DFT results

- Cr4Ir3Rh intermetallic (space group I4/mmm, no. 139): GGA-PBEsol bulk elastic modulus 325 GPa
- rocksalt ClK (space group Fm-3m, no. 225): LDA bulk elastic modulus 24 GPa [experiment: bulk modulus 18.1 GPa (295 K, Voigt-Reuss-Hill average of measured elastic constants)]